At the DFT-LDA level, Sc4TiIn5(1 1 0) (space group P4/mmm) (8.8-Å-thick slab) shows a magnetization M of 0.02 μ_B/atom.
According to PET-OMat-S (machine-learned potential), Ir substituting for Co (Ir_Co) (next to 5 Co, 2 Nb and 6 Ti) in Ti5NbCo6 (space group C2/m) (substituted fraction x = 1/12) has a substitution energy E_sub of -0.92 eV.
At the SevenNet-l3i5 (machine-learned potential) level, the (001) surface of ullmannite-type IrSbSe (space group P213) (12.4 Å film) shows a surface energy of 0.73 J m⁻².
At the HSE06 hybrid DFT level, Ta (elemental tantalum) (space group P63/mmc) shows a density of states within about 0.4 eV of the Fermi energy of 0.532 states/eV per atom.
At the MACE-MPA-0 (machine-learned potential) level, CuGaSn2O6 (space group R3) shows a cell volume per atom of 11.8 Å3/atom.
At the r2SCAN meta-GGA level, a neutral Pt vacancy defect (Vac_Pt) in Pt2Pd8Sn (space group P-1) (33-atom simulation cell) shows an average outward displacement of the defect's nearest neighbors of -0.034 Å and a maximum atomic displacement in the host lattice of 0.097 Å.
At the HSE06 hybrid DFT level, a neutral Ta-on-V antisite (site 2 of 2) in VHfTaC3 (space group P3m1) (48-atom cell, from the pure elements) (remark: doubtful: it includes the strain energy of another functional's geometry) shows a defect formation enthalpy ΔHf of -0.96 eV.
According to DFT (PBEsol), a neutral Se vacancy defect (Vac_Se) in Cd4MnSe4Te (space group I-4) (30-atom supercell, referenced to the pure elements) has a defect formation enthalpy ΔHf of 2.76 eV.
At the r2SCAN meta-GGA level, Cs4RuO4 (space group I4/m) (remark: not the ground state) shows a cell volume per atom of 24.6 Å3/atom.
Measurements on ZrNi2Sn (Fm-3m) find a band gap of 0 eV (Heusler, a metal, no gap). According to r2SCAN meta-GGA, ZrNi2Sn (space group Fm-3m) has a calculated band gap of 0.00 eV.
According to r2SCAN+D3(BJ), O substituting for F (O_F) in SrCuF4 (space group I4/mcm) (substituted fraction x = 1/16) has a substitution energy E_sub of 3.44 eV.
According to r2SCAN meta-GGA, La substituting for Sr (La_Sr) in BaSrS2O8 (space group P-3m1) (x_La = 16.7%) has a total magnetic moment per cell of 1 μB and a highest spin moment of any atom of 0.194 μB.
According to r2SCAN meta-GGA, neutral Li in an interstitial position (Li_i) in CdZn3Sn2O8 (space group R-3m) (28-atom simulation cell) has a calculated max. energy gap near EF of 0.741 eV and a calculated electronic gap between occupied and empty levels of 0.000 eV.
According to r2SCAN meta-GGA, TmPd2Sn(1 1 0) (space group Fm-3m) (4.7-Å-thick slab) (remark: doubtful: the cell isn't fully relaxed) has a magnetization M of 0.38 μ_B/atom.
According to vdW-DF2, Ca substituting for Ba (Ca_Ba) (12-fold site) in BaGe3 (space group I4/mmm) (substituted fraction x = 1/8) (remark: doubtful: it includes the strain energy of another functional's geometry) has a substitution energy E_sub of -0.29 eV.
At the EAM (force field) level, Ta3WMo2(1 0 1) (space group P4/mmm) (12.1-Å-thick slab) shows a surface energy of 2.57 J m⁻².
At the DFT (PBEsol) level, Ti2NiAu (space group P4mm) shows a frequency of the lowest Γ-point optical mode (negative values denote imaginary frequencies) of 129.4 cm^-1.
According to DFT (PBEsol), Y4Zr3O12(0001) (space group R-3) (8.8-Å-thick slab) has an electron affinity (EA) of 2.33 eV.
According to DFT-LDA, a neutral F interstitial in CsHgAlF6 (space group P312) (27-atom cell, from the pure elements) (remark: doubtful: it includes the strain energy of another functional's geometry) has a defect formation enthalpy ΔHf of -0.01 eV.
At the B1WC level, BaN3Cl (space group P21/m) shows a calculated max. energy gap near EF of 5.411 eV and a calculated electronic gap between occupied and empty levels of 5.411 eV.
At the r2SCAN meta-GGA level, Ba substituting for Rb (Ba_Rb) in Rb2SeF4Br2 (space group I4/mmm) (substituted fraction x = 1/8) (remark: doubtful) shows a total magnetic moment per cell of 0.333 μB and a highest spin moment of any atom of 0.026 μB.
According to r2SCAN+SOC, a neutral Se-on-S antisite defect (Se_S) in KBiSSe (space group R3m) (28-atom supercell, referenced to the pure elements) (remark: doubtful: it includes the strain energy of another functional's geometry) has a defect formation enthalpy ΔHf of 0.07 eV.
At the DFT (PBEsol) level, the (001) surface of TaPt (space group Pmma) (14.9 Å film) shows a density of states within about 0.2 eV of the Fermi energy of 0.852 states/eV per atom.
According to HSEsol, Ag7AuCuSn2 (space group Cm) has a density of states within about 0.4 eV of the Fermi energy of 0.239 states/eV per atom.
According to MGGAC, Zr3Ti3GeSi2(10-10) (space group P-62m) (6.1-Å-thick slab) has a work function φ of 3.83 eV.
Measurements on InS (Pnnm) find a = 4.451, b = 10.65, c = 3.946 Å (orthorhombic, single crystal, 275 K, single-crystal X-ray diffraction, on the paper's own axes). At the r2SCAN meta-GGA level, InS (space group Pnnm) shows a unit-cell parameter a of 4.694 Å, a length of lattice vector b of 10.67 Å and a lattice parameter c of 3.964 Å.
At the DFT (PBEsol) level, a thin film exposing the (100) face of CaPdBi (~11 Å thick, indexed on the ordered crystal's axes, outermost Bi replaced by In) shows a work function φ of 3.90 eV.
At the TM level, a neutral Pb interstitial (Pb_i) in PbVO3Cl (space group Pnma) (48-atom supercell, referenced to the pure elements) (remark: doubtful: it includes the strain energy of another functional's geometry) shows a defect formation enthalpy ΔHf of 1.72 eV.
Experiment gives WO3 (P21/c) a band gap of 2.6 eV (bulk). At the MGGAC level, WO3 (tungstic oxide) (space group P-421m) shows a calculated max. energy gap near EF of 1.621 eV and a calculated electronic gap between occupied and empty levels of 1.621 eV.
According to HSE06 hybrid DFT, In2GaAlTe4(1 0 0) (space group I-42m) (12.4-Å-thick slab) has a calculated band gap of 0.61 eV.
According to r2SCAN+rVV10, the (010) surface of NbWMo2 (space group Immm) (9.0 Å film) has a surface energy of 3.29 J m⁻².
At the HSE06 hybrid DFT level, the (010) surface of SrAg2In5 (space group Immm) (12.2 Å film) shows a calculated band gap of 0.00 eV.